DFT results

According to LDA, orthorhombic CoB (cobalt monoboride) (Cmcm) (+1.2% uniaxial deformation along [100]) has a calculated E_gap of 0.0 eV. Experimentally, unstrained CoB (Pnma) has a band gap of 0 eV (a metal, no gap).

At the SCAN level, TaFe2 (P63/mmc) shows a calculated E_gap of 0.0 eV. As measured, TaFe2 (P63/mmc) has a band gap of 0 eV (metallic, no gap).